Calculated properties

Ga2S3 [R-3]; PET-OMat-S (machine-learned potential); volume per atom 19.5 Å^3/atom [experiment: Ga2S3 (Cc): volume 21.34 Å³/atom (294 K, diffraction)]
ReVS4, 2D form; DFT-LDA; ΔHf -1.04 eV atom⁻¹
ZrGa2-type Al2Ti(010) slab, 18.2 Å thick film; GGA-PBEsol; workfunction 4.32 eV
Zn2SeS [#156], V_S[0] defect (site 2 of 2), vs. pure elements, 32 atoms/cell; DFT-LDA (remark: doubtful: it includes the strain energy of another functional's geometry); ΔEf 4.29 eV
Al4GaAs5 [Cm]; GGA-PBEsol; orientationally averaged effective hole mass (harmonic average) 0.193 m_e
sudovikovite (PtSe2), Pt_Se[0] defect, 27-atom supercell at +2.4% equibiaxial strain parallel to (0001), Se-rich growth conditions; PET-OMAD-S (machine-learned potential) (remark: doubtful: it includes the strain energy of another functional's geometry); ΔEf 2.82 eV
zinc-blende InSb(110) slab [#216], 9.1 Å thick film; DFT-LDA; EA 4.07 eV [experiment: electron affinity 4.59 eV (single crystal, (110) face, photoelectric threshold minus gap)]
IrTiO4, (100)-cut slab, ~10 Å thick ({110} of the parent tetragonal lattice), outermost O replaced by Se; GGA-PBEsol; density of electronic states g(E) within roughly 0.2 eV on either side of the Fermi level 0.631 states/eV per atom